Calculated properties

compound, space group, case, theory, remark, result, measured
C11H6ClO3P, P-1, at 1.5 GPa, r2SCAN+D3(BJ), without LO-TO splitting, maximum zone-center phonon frequency (no LO-TO splitting) 3285 1/cm, -
C34H20F4O2, P-1, at 1.5 GPa, r2SCAN+D3(BJ), doubtful, conduction-band effective mass 2.19 m0, -
4H-Ge, P63/mmc, +1% uniaxial strain along [0001], PET-MAD-S 1.6 (machine-learned potential), -, V/N 23.2 Å3/atom, "unstrained Ge (Fd-3m): volume = 22.64 Å³/atom (298 K, diffraction)"
VZrS3Se, Pm, -0.75% uniaxial strain along [010], r2SCAN+rVV10, -, N(E) within ~0.2 eV of EF 0.332 states/eV per atom; spin polarisation near the Fermi level 79.36 %; maximum local spin moment 1.318 Bohr magnetons, -
Au3Co3Fe, Cm, -, HSE06, -, total magnetic moment per atom 1.30 Bohr magnetons per atom, -
Ge6Si5C3, Cm, -, PET-OMAD-S (machine-learned potential), without LO-TO splitting, maximum zone-center phonon frequency (no LO-TO splitting) 705 1/cm, -
Si3O4, Pbam, -, MS-PBEl, -, V/N 10.2 Å3/atom, -
InAlCu2O4, R-3m, -, PBEsol, -, "c33 451.1 GPa; c44 25.64 GPa; polycrystalline Poisson's ratio ν (Hill average) 0.354; speed of sound (longitudinal, polycrystalline) 6.073 km s⁻¹; transverse acoustic velocity vT in polycrystalline form 2.887 km s⁻¹; Debye temperature ΘD from the average sound velocity 425.5 K", -
C11H15CuCl2N2O2, P1, on the lattice of C11H15AuCl2N2O2, r2SCAN+D3(BJ), doubtful, reciprocal of the direction-averaged inverse hole effective mass 3.884 m0, -
Ge4Si7C, P3m1, +1.5% biaxial strain in the (0001) plane, LDA, -, strain energy 5.345 meV atom⁻¹; mean biaxial stress (tension positive) 2.980 GPa, -
WTiZr2N4, C2/m, -, r2SCAN, -, cell length a 10.20 Å; unit cell dimension b 3.136 Å; c lattice constant 5.559 Å; ρ 8.958 g cm⁻³; avg. NN distance rNN 2.165 Å; angle β between the conventional lattice vectors a and c 101.4 degrees, -
C6N4, P21/c, +1.6% biaxial strain in the (010) plane, rev-vdW-DF2, -, conduction-band effective mass 1.51 m0, -
AsGaSe2Te, R3m, at 8 GPa, r2SCAN+D3(BJ), -, V/N 20.9 Å3/atom, -
Pd9NiAg2, P4/mmm, -1% biaxial strain in the (001) plane, PBEsol+SOC, "doubtful: the k-mesh, or the interpolation on it, may be too coarse", maximum local spin moment 0.776 Bohr magnetons, -
CoCr, Pnma, -, mBEEF, -, V/N 10.3 Å3/atom, -
PtFe6Ge, P4/mmm, -, PBEsol+DMFT, -, maximum long-time d-shell magnetic moment in the paramagnetic phase 2.018 Bohr magnetons; largest instantaneous d-shell magnetic moment 2.424 Bohr magnetons, -
InGaCuO4, R3m, -, r2SCAN, -, ΔEf -1.55 eV atom⁻¹, -
HfCoC2, P4/nmm, -, r2SCAN, -, V/N 9.9 Å3/atom, -
VMoPtNi, Pmmm, -, r2SCAN, -, V/N 13.5 Å3/atom, -
NiSiS, Pca21, -, r2SCAN, -, conduction-band effective mass 0.99 m0, -
Cd3V, Pm-3m, on the lattice of NbCd3, LAK, -, calculated electronic band gap 0.00 eV, -
PbIn2SnO6, R-3, -, LDA, doubtful, reciprocal of the direction-averaged inverse hole effective mass 1.663 m0, -
Pt5Co, P4/mmm, -, EAM (force field), -, isotropic shear modulus μ (Hill approximation) 67.95 GPa; Young's modulus (Voigt–Reuss–Hill average) 188.0 GPa; c11 381.8 GPa; c12 210.0 GPa; c13 236.6 GPa; c33 300.4 GPa, -
TiZnO3, Pnma, on the lattice of CdTiO3, r2SCAN, -, threshold energy for strong absorption (10 per micrometer) 2.876 eV; reflectance at 589 nm 21.87 %; refractive index at a wavelength of 589 nm 2.757; absorption index k at 589 nm 0.000; refractive index at a wavelength of 193 nm 1.853; absorption index k at 193 nm 1.279, -
ZnIr2Fe, R-3m, spins up-up-down-down, LDA, doubtful, N(E) within ~0.4 eV of EF 0.865 states/eV per atom; total energy with respect to the ferromagnetically initialised state 24.72 meV per Fe atom, -
HgAg2SiSe2Te2, Pm, -, HSE06, -, calculated smallest valence-to-conduction band gap at the same k-point 0.586 eV, -
Hf3Ta3GeSi2, P-62m, -, PET-OMat-S (machine-learned potential), -, K0 167 GPa, -
HfBa2O4, I4/mmm, at 15 GPa, PBEsol, -, V/N 15.0 Å3/atom, -
FeVO4, Cmmm, -, r2SCAN, -, V/N 9.3 Å3/atom, FeVO4 (Cmcm): volume = 11.86 Å³/atom (diffraction)
SiSn, P63mc, -, HSE06, -, ρ 4.498 g cm⁻³; avg. NN distance rNN 2.600 Å; cell length a 4.244 Å; c lattice constant 20.85 Å; mean distance between the tin site and the 4 closest atoms 2.601 Å, -
Li5Ge, R32, -, PBEsol, -, N(E) within ~0.2 eV of EF 0.343 states/eV per atom, -
AgVZr2, P4/mmm, -, N12, -, wavenumber of the lowest-lying optical phonon at the Brillouin zone centre (negative if imaginary) 116.8 1/cm, -